alpha-sodium metavanadate by LDA → theoretical Eg^dir 3.147 eV; vs lab value: band gap = 3.1 eV (powder, 295 K, diffuse reflectance)
rock-salt lead selenide, (110) slab, film 17.5 angstroms in thickness by HSE06@PBE → theoretical Eg^dir 1.115 eV; vs lab value: bulk PbSe (rocksalt, Fm-3m): smallest direct gap = 0.29 eV (300 K)
MoSeTe (Cm), nanosheet, number of layers: 3 by HSE06 → theoretical Eg^dir 1.140 eV
PAsO₄ (Pnma), nanosheet, number of layers: 2 by HSE06@PBE → theoretical Eg^dir 6.131 eV
Sc2Ge2S5 (P-3m1), sheet, 2 layers by HSE06 → theoretical Eg^dir 1.420 eV
α-tin selenide by HSE06@PBE → theoretical Eg^dir 1.117 eV; vs lab value: smallest direct gap = 1.07 eV (orthorhombic (GeS-type, Pnma), single crystal, 20 K, photoreflectance)
Y₂Sc₃N₅ (Immm), (010) slab, film 4.7 angstroms in thickness by PBE → theoretical Eg^dir 0.524 eV
cubic zinc telluride, (110) slab, film 12.7 angstroms in thickness by HSE06@PBE → theoretical Eg^dir 2.731 eV; vs lab value: bulk ZnTe (F-43m): band gap = 2.3 eV (bulk)